compound, space group, theory, formation energy [eV per atom], observed
Cs3NaGe9, P4, r2SCAN meta-GGA, -0.11, -
Cu2Mg11S12, R-3m, r2SCAN meta-GGA, -1.49, -
hexagonal ZrReSi, "P-62m, #189", r2SCAN meta-GGA, -0.83, -
stage-1 LiC6, -, r2SCAN meta-GGA, -0.03, -
tetragonal LaSc26Bi13, "P4mm, #99", r2SCAN+rVV10, -0.66, -
HfNF, R-3m, r2SCAN meta-GGA, -2.82, -
hexagonal ZrWSi, "P-62m, #189", DFT (PBEsol), -0.58, -
orthorhombic Ti4V5Mo3B8C4, "Amm2, #38", r2SCAN meta-GGA, -0.81, -
Ta2Si, P-62m, r2SCAN meta-GGA, -0.47, "Ta2Si (I4/mcm): formation enthalpy = -30.7 kcal/mol, or -0.444 eV/atom (298 K)"
Na2AlSi3ON5, P31, r2SCAN meta-GGA, -1.49, -
cubic TeO3, "Im-3, #204", r2SCAN+rVV10, -0.97, TeO3 (R-3c): formation enthalpy = -0.902 eV/atom (298 K)
triclinic YBiHf2O8, "P1, #1", r2SCAN meta-GGA, -2.97, -
monoclinic B4C, "C2, #5", r2SCAN+rVV10, -0.12, B4C (R-3m): formation enthalpy = -17.1 kcal/mol (298 K)
hexagonal ScHTe, "P63/mmc, #194", r2SCAN meta-GGA, -1.01, -
orthorhombic Mg2ZnSeS2, "Cmc21, #36", r2SCAN meta-GGA, -1.37, -
orthorhombic Ti2AlSi2, "Pmmn, #59", r2SCAN meta-GGA, -0.61, -
eta-Ti3N2, -, rev-vdW-DF2, -1.64, -
Hf3Zr3BeGe2, P-62m, r2SCAN meta-GGA, -0.55, -
KTaO3, Pm-3m, r2SCAN meta-GGA, -2.93, "formation enthalpy = -1408 kJ/mol (perovskite, powder, calorimetry)"
W2Ni3P, P63/mmc, r2SCAN meta-GGA, -0.24, -
tetragonal Hf2OsZn, "P4/mmm, #123", r2SCAN meta-GGA, -0.52, -
monoclinic Cd2GeON2, "Cc, #9", r2SCAN meta-GGA, -0.46, -
hexagonal Ho2PtAl3, "P63/mmc, #194", r2SCAN meta-GGA, -0.89, -
hexagonal ErIr3B2, "P6/mmm, #191", r2SCAN meta-GGA, -0.77, -